Simulation summary

Q: What does PET-OMat (a learned potential that was trained on PBE), at its own relaxed structure and not DFT's give for InF3 (R-3c)?
A: The volume per atom is 16 Å^3/atom.
Experiment gives InF3 (R-3c) a volume of 15.19 Å³/atom (diffraction).

Task: estimate the SCAN result for alpha-BiB3O6 (C2).
Answer: volume per atom 11 Å^3/atom
Measurements on it find a volume of 11.13 Å³/atom (diffraction).

Q: What does r²SCAN+D4 give for Sr(OH)2 (Pnma, #62)?
A: The volume per atom is 12 Å^3/atom.

Q: What does optB86b-vdW give for Pb3(B3O7)(NO3) (Pnma)?
A: The volume per atom is 14 Å^3/atom.
When Pb3(B3O7)(NO3) (Pnma) is measured, the volume is 13.46 Å³/atom (293 K, diffraction).

Q: What does BEEF-vdW give for olivine Mg2SiO4?
A: The volume per atom is 11 Å^3/atom.
When it is measured, the volume is 10.34 Å³/atom (diffraction).

Task: estimate the DFT (LDA) result for BaSnS2 (P21/c).
Answer: volume per atom 27 Å^3/atom
Experimentally, BaSnS2 (P21/c) has a volume of 28.57 Å³/atom (diffraction).

Q: What does HSEsol give for FeTe2O5Br (P21/c)?
A: The volume per atom is 16 Å^3/atom.
When FeTe2O5Br (P21/c) is measured, the volume is 16.67 Å³/atom (291 K, diffraction).

Q: What does revPBE+D3 give for rock-salt AgBr?
A: The volume per atom is 23 Å^3/atom.
As measured, AgBr (Fm-3m) has a volume of 24.07 Å³/atom (diffraction).

Task: estimate the vdW-DF-cx result for rock-salt YbS (Fm-3m).
Answer: volume per atom 21 Å^3/atom
Measurements on it find a volume of 22.87 Å³/atom (diffraction).

Task: estimate the MS2 result for half-Heusler TiPtSn.
Answer: volume per atom 19 Å^3/atom
In experiments on it, the volume is 19.48 Å³/atom (diffraction).

Q: What does r²SCAN+D4 give for CdCl2-type NiI2 (R-3m, #166)?
A: The volume per atom is 30 Å^3/atom.

Task: estimate the HSEsol result for LuCoC2 (Amm2).
Answer: volume per atom 11 Å^3/atom

Q: What does OFR2 give for fcc Au?
A: The volume per atom is 17 Å^3/atom.
In experiments on it, the volume is 16.96 Å³/atom (diffraction).

Q: What does revPBE give for hexagonal CrH (P63/mmc)?
A: The volume per atom is 7 Å^3/atom.

Task: estimate the DFT-PBEsol result for orthorhombic NaBF4.
Answer: volume per atom 12 Å^3/atom
In experiments on it, the volume is 12.11 Å³/atom (diffraction).

Task: estimate the DFT-HSE06 result for rock-salt HfN.
Answer: volume per atom 12 Å^3/atom
When it is measured, the volume is 11.53 Å³/atom (diffraction).